First-principles data

AsLaPt (P-6m2), Hf-for-La substitution, 1 out of 12
functional: rSCAN
mean density of states in a window of roughly ±0.4 eV centred on E_F: 0.358 states/eV per atom

HfMg3Ni4 (P4/mmm)
functional: DFT-LDA
mean density of states in a window of roughly ±0.4 eV centred on E_F: 0.601 states/eV per atom

Al5Ir4Pt (P4/mmm), Si-for-Al substitution (next to 8 Ir), 1 out of 20
functional: r2SCAN+SOC
mean density of states in a window of roughly ±0.4 eV centred on E_F: 0.210 states/eV per atom

As2PdY (C2/m), neutral H in an interstitial position, supercell size: 32 atoms
functional: r2SCAN meta-GGA
remark: doubtful: the cells may differ in a second way, such as a distortion that only some of them made, so their differences needn't come from the stated change
mean density of states in a window of roughly ±0.4 eV centred on E_F: 0.537 states/eV per atom

ZrNi4Ga (F-43m), neutral Zr-on-Ni antisite, 24-atom cell
functional: DFT-LDA
mean density of states in a window of roughly ±0.4 eV centred on E_F: 0.713 states/eV per atom

Cu2Ge (P4/nmm)
functional: DFT (PBEsol)
mean density of states in a window of roughly ±0.4 eV centred on E_F: 0.326 states/eV per atom

Co2CsSe2 (I4/mmm)
functional: BEEF-vdW
mean density of states in a window of roughly ±0.4 eV centred on E_F: 0.828 states/eV per atom
spin polarization near the Fermi level: 26.36 %
largest single-site spin moment (m_max): 0.833 μB
experimental value: ordered moment = 0.772 μB (single crystal, for Co, 10 K, single-crystal neutron diffraction)

As2SeSiY4 (I-4m2), Sb-for-As substitution (site 2 of 2), 1 out of 8
functional: HSE06 hybrid DFT
mean density of states in a window of roughly ±0.4 eV centred on E_F: 0.121 states/eV per atom

Cu2HfRb2Te4 (C2/m), As-for-Te substitution (3-fold site), x_As = 4.17%
functional: DFT (PBEsol)
mean density of states in a window of roughly ±0.4 eV centred on E_F: 0.168 states/eV per atom

AuCuRh2Sc4 (R-3m), Pd-for-Cu substitution, 1 out of 4
functional: HSE06 hybrid DFT
mean density of states in a window of roughly ±0.4 eV centred on E_F: 0.457 states/eV per atom

Ca4GaSb (P4/mmm), neutral Ca vacancy, 24-atom cell
functional: HSE06 hybrid DFT
mean density of states in a window of roughly ±0.4 eV centred on E_F: 0.403 states/eV per atom

Se2Ti (C2/m), Nb-for-Ti substitution, 1 out of 12
functional: optPBE-vdW
mean density of states in a window of roughly ±0.4 eV centred on E_F: 0.399 states/eV per atom

CuIr4La2P3 (P-4m2), Ca-for-La substitution, 1 out of 6
functional: r2SCAN meta-GGA
mean density of states in a window of roughly ±0.4 eV centred on E_F: 0.332 states/eV per atom

PTeU (I4/mmm), neutral Te on the P site, supercell size: 30 atoms
functional: DFT (PBEsol)
mean density of states in a window of roughly ±0.4 eV centred on E_F: 2.027 states/eV per atom
spin polarization near the Fermi level: 67.72 %
net spin magnetization integrated over the cell: 16.49 μB
largest single-site spin moment (m_max): 1.556 μB

auricupride (AuCu3)
functional: DFT-LDA
mean density of states in a window of roughly ±0.4 eV centred on E_F: 0.254 states/eV per atom

Fe4MnNi4Pd (P4mm), Co-for-Ni substitution (site 3 of 4), x_Co = 25%
functional: HSE06 hybrid DFT
mean density of states in a window of roughly ±0.4 eV centred on E_F: 0.357 states/eV per atom
spin polarization near the Fermi level: -39.33 %
net spin magnetization integrated over the cell: 20.87 μB
largest single-site spin moment (m_max): 4.006 μB

Sc5Te3 (P63/mcm), Mo-for-Sc substitution (5-fold site), 1 out of 20
functional: HSE06 hybrid DFT
mean density of states in a window of roughly ±0.4 eV centred on E_F: 0.614 states/eV per atom

η-carbide-type Cu3OTi3, Fe-for-Cu substitution (6-fold site), 1 out of 12
functional: r2SCAN+rVV10
mean density of states in a window of roughly ±0.4 eV centred on E_F: 0.753 states/eV per atom
spin polarization near the Fermi level: 7.27 %
net spin magnetization integrated over the cell: 2.751 μB
largest single-site spin moment (m_max): 2.906 μB

Ti (P6/mmm)
functional: r2SCAN meta-GGA
mean density of states in a window of roughly ±0.4 eV centred on E_F: 1.032 states/eV per atom

ScTe (P63/mmc), Se-for-Te substitution (site 2 of 2), 1 out of 16
functional: DFT (PBEsol)
mean density of states in a window of roughly ±0.4 eV centred on E_F: 0.643 states/eV per atom

ordered Sn0.2Ge0.8 (C2/m)
functional: r2SCAN meta-GGA
remark: doubtful
mean density of states in a window of roughly ±0.4 eV centred on E_F: 0.113 states/eV per atom

Ti4Nb4Rh (I4/mmm), neutral Nb-on-Ti antisite, 27-atom cell
functional: DFT (PBEsol)
mean density of states in a window of roughly ±0.4 eV centred on E_F: 1.299 states/eV per atom

Sn2Si7C (R3m), O substituting for C, 1 in 4
functional: DFT (PBEsol)
mean density of states in a window of roughly ±0.4 eV centred on E_F: 0.140 states/eV per atom

Ca2CuO3 (Immm), Sr-for-Ca substitution, 1 out of 10
functional: DFT (PBEsol)
mean density of states in a window of roughly ±0.4 eV centred on E_F: 0.127 states/eV per atom

NpSb (Fm-3m), Bi substituting for Sb, 1 in 16
functional: r2SCAN meta-GGA
remark: doubtful: the cells may be in different spin or electronic states, so their differences needn't come from the stated change
mean density of states in a window of roughly ±0.4 eV centred on E_F: 0.769 states/eV per atom
spin polarization near the Fermi level: 81.32 %
net spin magnetization integrated over the cell: 62.9 μB
largest single-site spin moment (m_max): 3.860 μB

theta-Al2Cu (I4/mcm), Mn-for-Cu substitution, x_Mn = 25%
functional: DFT (PBEsol)
mean density of states in a window of roughly ±0.4 eV centred on E_F: 0.486 states/eV per atom
spin polarization near the Fermi level: -8.40 %
net spin magnetization integrated over the cell: 1.672 μB
largest single-site spin moment (m_max): 1.568 μB

AsTi2 (P31m)
functional: HSE06 hybrid DFT
mean density of states in a window of roughly ±0.4 eV centred on E_F: 0.747 states/eV per atom

RuCu3Al8 (Pm-3m), Zn substituting for Cu, 1 in 6
functional: BEEF-vdW
mean density of states in a window of roughly ±0.4 eV centred on E_F: 0.413 states/eV per atom

Ga6Sn (P4/nbm)
functional: SCAN+rVV10
remark: doubtful
mean density of states in a window of roughly ±0.4 eV centred on E_F: 0.364 states/eV per atom

Nb3Te (Pm-3n), Se substituting for Te, 25% Se
functional: DFT-LDA
mean density of states in a window of roughly ±0.4 eV centred on E_F: 0.542 states/eV per atom

ordered GeS0.5Se0.5 (P3m1), Sb-for-Se substitution, 1 out of 9
functional: rVV10
mean density of states in a window of roughly ±0.4 eV centred on E_F: 0.122 states/eV per atom

Ca2SrZn2 (P4/mbm)
functional: r2SCAN meta-GGA
mean density of states in a window of roughly ±0.4 eV centred on E_F: 0.728 states/eV per atom